At the r2SCAN+U level, B2 Co1 Cu1 O5 (space group P21/c) shows a max. atomic moment of 2.57 μB, a magnetic polarization J of 0.26 T and an energy of the lowest non-ferromagnetic order relative to the ferromagnetic state of -6 meV per magnetic atom.
At the r2SCAN+rVV10 level, Bi1 F7 Ru1 (space group P-1) shows a max. atomic moment of 1.13 μB, a magnetic polarization J of 0.00 T and an energy of the lowest non-ferromagnetic order relative to the ferromagnetic state of -1 meV per magnetic atom.
At the r2SCAN level, Cr2 S4 V3 (space group Cm) shows a max. atomic moment of 3.17 μB, a magnetic polarization J of 0.00 T and an absolute spin polarisation at the Fermi level of 0.00 %.
According to r2SCAN+U, Co3 Cu2 O4 (space group P1) has a max. atomic moment of 2.48 μB, a magnetic polarization J of 0.00 T and an energy of the lowest non-ferromagnetic order relative to the ferromagnetic state of -65 meV per magnetic atom.
According to r2SCAN, KLiTl3Lu3Cd3ZnMn2S13 (space group P3m1) has a max. atomic moment of 4.18 μB, a magnetic polarization J of 0.00 T and an energy of the lowest non-ferromagnetic order relative to the ferromagnetic state of -95 meV per magnetic atom.
At the r2SCAN level, Ge5 Mn3 Zn2 (space group P21/m) (remark: the magnetic order is undecided) shows a max. atomic moment of 3.39 μB, a magnetic polarization J of 0.67 T, an absolute spin polarisation at the Fermi level of 12 % and an energy of the lowest non-ferromagnetic order relative to the ferromagnetic state of 1 meV per magnetic atom.
According to r2SCAN, Co2 Re1 W1 (space group Amm2) has a max. atomic moment of 1.51 μB, a magnetic polarization J of 0.00 T, an absolute spin polarisation at the Fermi level of 0.00 % and an energy of the lowest non-ferromagnetic order relative to the ferromagnetic state of -14 meV per magnetic atom.
At the r2SCAN+U level, ZnPtCrO3 (space group P1) shows a max. atomic moment of 2.37 μB, a magnetic polarization J of 0.00 T, an absolute spin polarisation at the Fermi level of 0.00 % and an energy of the lowest non-ferromagnetic order relative to the ferromagnetic state of -49 meV per magnetic atom.
According to r2SCAN, Cr4CoAl3 (space group P4/mmm) has a max. atomic moment of 2.42 μB, a magnetic polarization J of 0.00 T and an absolute spin polarisation at the Fermi level of 83 %.
At the r2SCAN level, Ca1 Cu1 Ni1 Te3 (space group P3) (remark: the magnetic order is undecided) shows a max. atomic moment of 0.71 μB, a magnetic polarization J of 0.01 T and an absolute spin polarisation at the Fermi level of 10 %.
According to r2SCAN, Fe4 Na1 Sb12 (space group P4/mmm) has a max. atomic moment of 2.97 μB, a magnetic polarization J of 0.00 T, an absolute spin polarisation at the Fermi level of 0.00 % and an energy of the lowest non-ferromagnetic order relative to the ferromagnetic state of -148 meV per magnetic atom. Experimentally, Fe4 Na1 Sb12 (Im-3) has an ordered moment of 0.25 μB (for Fe).
According to r2SCAN, Fe1 Nb1 Te2 (space group Pmna) (remark: the magnetic order is undecided) has a max. atomic moment of 2.56 μB, a magnetic polarization J of 0.00 T, an absolute spin polarisation at the Fermi level of 0.00 % and an energy of the lowest non-ferromagnetic order relative to the ferromagnetic state of -1 meV per magnetic atom.
At the r2SCAN level, Cr3 Ni3 Pd1 (space group I4mm) shows a max. atomic moment of 2.95 μB, a magnetic polarization J of 0.13 T, an absolute spin polarisation at the Fermi level of 6 % and an energy of the lowest non-ferromagnetic order relative to the ferromagnetic state of -360 meV per magnetic atom.
At the r2SCAN level, Cu1 Pd5 V2 (space group P4/mmm) shows a max. atomic moment of 2.15 μB, a magnetic polarization J of 0.00 T, an absolute spin polarisation at the Fermi level of 0.00 % and an energy of the lowest non-ferromagnetic order relative to the ferromagnetic state of -35 meV per magnetic atom.
According to r2SCAN+rVV10, Ni2TiTe3 (space group P21/m) has a max. atomic moment of 0.64 μB, a magnetic polarization J of 0.00 T, an absolute spin polarisation at the Fermi level of 0.00 % and an energy of the lowest non-ferromagnetic order relative to the ferromagnetic state of -8.9 meV per magnetic atom.
At the r2SCAN level, Fe2 Ir1 Ni2 (space group C2/m) shows a max. atomic moment of 3.22 μB, a magnetic polarization J of 1.64 T and an absolute spin polarisation at the Fermi level of 55 %.
At the r2SCAN+rVV10 level, Ba1 C2 W1 (space group P1) (remark: the magnetic order is undecided) shows a max. atomic moment of 0.13 μB, a magnetic polarization J of 0.00 T and an absolute spin polarisation at the Fermi level of 13 %.
According to r2SCAN, Zn2Ru2O5 (space group P1) (remark: the magnetic order is undecided) has a max. atomic moment of 1.00 μB, a magnetic polarization J of 0.01 T and an absolute spin polarisation at the Fermi level of 7 %.
At the r2SCAN+rVV10 level, La1 Ni1 S5 Y1 (space group P-1) shows a max. atomic moment of 0.27 μB, a magnetic polarization J of 0.00 T, an absolute spin polarisation at the Fermi level of 0.00 % and an energy of the lowest non-ferromagnetic order relative to the ferromagnetic state of -5 meV per magnetic atom.
According to r2SCAN, SrMoFe (space group P4/nmm) (remark: the magnetic order is undecided) has a max. atomic moment of 2.96 μB, a magnetic polarization J of 0.40 T, an absolute spin polarisation at the Fermi level of 26 % and an energy of the lowest non-ferromagnetic order relative to the ferromagnetic state of 3 meV per magnetic atom.
At the r2SCAN level, Co2 O4 Si1 (space group I-42d) shows a max. atomic moment of 2.44 μB, a magnetic polarization J of 0.00 T and an energy of the lowest non-ferromagnetic order relative to the ferromagnetic state of -17 meV per magnetic atom. In the lab, Co2 O4 Si1 (Pnma) shows an ordered moment of 3.35 μB (single crystal, for Co, Co2 site (4c), neutron diffraction).
According to r2SCAN+rVV10, Au2 Co2 Se5 (space group Pm) (remark: the magnetic order is undecided) has a max. atomic moment of 1.11 μB, a magnetic polarization J of 0.11 T, an absolute spin polarisation at the Fermi level of 66 % and an energy of the lowest non-ferromagnetic order relative to the ferromagnetic state of 0.0 meV per magnetic atom.
According to r2SCAN, BaMn3FeF11 (space group P63) has a max. atomic moment of 4.21 μB, a magnetic polarization J of 0.52 T and an energy of the lowest non-ferromagnetic order relative to the ferromagnetic state of -68 meV per magnetic atom.
According to r2SCAN, Ag1 Ge4 Mn5 (space group Pbcm) (remark: the magnetic order is undecided) has a max. atomic moment of 3.65 μB, a magnetic polarization J of 1.21 T, an absolute spin polarisation at the Fermi level of 17 % and an energy of the lowest non-ferromagnetic order relative to the ferromagnetic state of 0.0 meV per magnetic atom.
According to r2SCAN, B8 Cr1 Mo1 Ti2 (space group R3m) has a max. atomic moment of 0.96 μB, a magnetic polarization J of 0.00 T, an absolute spin polarisation at the Fermi level of 0.00 % and an energy of the lowest non-ferromagnetic order relative to the ferromagnetic state of -31 meV per magnetic atom.
At the r2SCAN level, Cu2 Mg2 O5 Zn1 (space group C2/m) shows a max. atomic moment of 0.64 μB, a magnetic polarization J of 0.00 T and an energy of the lowest non-ferromagnetic order relative to the ferromagnetic state of -7 meV per magnetic atom.
According to r2SCAN+U+rVV10, Ni2Al2O5 (space group Pmma) has a max. atomic moment of 1.68 μB, a magnetic polarization J of 0.00 T and an energy of the lowest non-ferromagnetic order relative to the ferromagnetic state of -72 meV per magnetic atom.
At the r2SCAN level, Mn5 Sc2 (space group C2) shows a max. atomic moment of 3.83 μB, a magnetic polarization J of 0.00 T, an absolute spin polarisation at the Fermi level of 0.00 % and an energy of the lowest non-ferromagnetic order relative to the ferromagnetic state of -224 meV per magnetic atom.
According to r2SCAN, Ba4 Co1 Fe1 N4 (space group P21/m) has a max. atomic moment of 2.40 μB, an absolute spin polarisation at the Fermi level of 0.00 % and an energy of the lowest non-ferromagnetic order relative to the ferromagnetic state of -132.5 meV per magnetic atom.
According to r2SCAN, B3 Co1 Fe3 (space group C2/m) has a max. atomic moment of 2.41 μB, a magnetic polarization J of 1.50 T, an absolute spin polarisation at the Fermi level of 47 % and an energy of the lowest non-ferromagnetic order relative to the ferromagnetic state of 34 meV per magnetic atom.
According to r2SCAN, Cr2 Lu1 Zn4 (space group I4/mmm) has a max. atomic moment of 3.21 μB, a magnetic polarization J of 0.00 T, an absolute spin polarisation at the Fermi level of 0.00 % and an energy of the lowest non-ferromagnetic order relative to the ferromagnetic state of -626 meV per magnetic atom.
According to r2SCAN, Mo3N4 (space group P-31m) (remark: the magnetic order is undecided) has a max. atomic moment of 0.52 μB, a magnetic polarization J of 0.04 T, an absolute spin polarisation at the Fermi level of 59 % and an energy of the lowest non-ferromagnetic order relative to the ferromagnetic state of 0.9 meV per magnetic atom.